DFT results

* Sb3As5 (space group R3m): hybrid DFT (HSE06) calculated E$_{g}$ 0.00 eV
* BaSr$_{2}$Ti$_{3}$O$_{9}$ (space group P$\bar{3}$m1), chlorine replacing oxygen (site 2 of 2), substitution level 1/18: PBE+U (remark: doubtful) total spin magnetic moment of the cell 0.312 μB, maximum site-projected spin moment 0.103 μB
* TiMoCS (space group P$\bar{6}$m2), (11$\bar{2}$0) surface, film 8.0 angstroms in thickness: DFT (PBEsol) calculated E$_{g}$ 0.00 eV
* zinc-blende SnC, (110) surface, 3.6 Å thick hydrogen-passivated film: DFT (PBEsol) film thickness t between the outermost non-hydrogen atom centers 1.791 Å, smallest separation between two non-hydrogen atoms 2.156 Å
* MgCu2-type BaPd$_{2}$, neutral oxygen at an interstitial site, Ba-rich limit, 24-atom supercell: r2SCAN+rVV10 (remark: doubtful: it includes the strain energy of another functional's geometry) defect formation energy -1.24 eV
* Hf$_{2}$Se$_{3}$Te (space group P2$_{1}$/m), neutral vacancy on the hafnium sublattice (next to 6 Se), periodic cell with 24 atoms: PBE+D3(BJ) average displacement of first-nearest-neighbor atoms away from the defect site -0.280 Å, maximum host-atom displacement 1.858 Å
* Hg2Zn3S4Se (space group R3m): PET-MAD-S 1.6 (machine-learned potential) (remark: without LO-TO splitting) maximum zone-center phonon frequency (no LO-TO splitting) 325 1/cm
* CdZn$_{2}$TeSe$_{2}$ (space group P3m1): DFT (PBEsol) (remark: doubtful: it includes the strain energy of another functional's geometry) mixing energy relative to CdZn$_{2}$Se$_{3}$ and CdZn$_{2}$Te$_{3}$ in the P3m1 structure 13.34 meV per atom
* Ga$_{3}$As$_{2}$Sb (space group I$\bar{4}$m2), zinc replacing gallium (next to 4 As), substitution level 1/15: DFT (PBE) calculated E$_{LUMO}$ − E$_{HOMO}$ 0.000 eV
* 3C-GaP, (110) surface, film 15.6 angstroms in thickness: r2SCAN+rVV10 IP 5.55 eV [lab value: ionisation energy = 5.95 eV ((110) face)]
* Ti$_{2}$VS$_{4}$Se$_{2}$ (space group P3m1), antimony replacing selenium (site 2 of 2), substitution level 1/8: DFT (LDA) DOS within ~0.4 eV of E$_{F}$ 0.477 states/eV per atom, spin polarisation of the electronic states near the Fermi level 17.89 %, total spin magnetic moment of the cell 3.724 μB, maximum site-projected spin moment 1.186 μB
* GeSi$_{2}$N$_{4}$ (space group P2$_{1}$/m), carbon replacing nitrogen (site 1 of 4), 12.5% C doping: DFT (PBE) lattice parameter a 7.940 Å, lattice parameter b 2.968 Å, c-axis length 7.986 Å, mean dopant–neighbour distance over the 3 closest atoms 1.879 Å, volumetric strain based on volume per atom 2.431 %
* YNi$_{2}$B$_{2}$C (space group I4/mmm): DFT (PBE) DOS within ~0.2 eV of E$_{F}$ 0.477 states/eV per atom
* Pd, (110) film, ca. 8 Å thick, outermost palladium exchanged for platinum: DFT (PBE) ⟨d$_{NN}$⟩ 2.688 Å, thickness t measured between outermost atomic centres 6.730 Å, distance from a substituent to the closest unsubstituted atom of the slab 2.687 Å
* BaClBr (space group P4/nmm), (100) surface, 4.9 Å film: SCAN electron affinity 1.92 eV
* AgCu$_{6}$ (space group C2/m): DFT (PBEsol) E$_{f}$ 0.05 eV atom⁻¹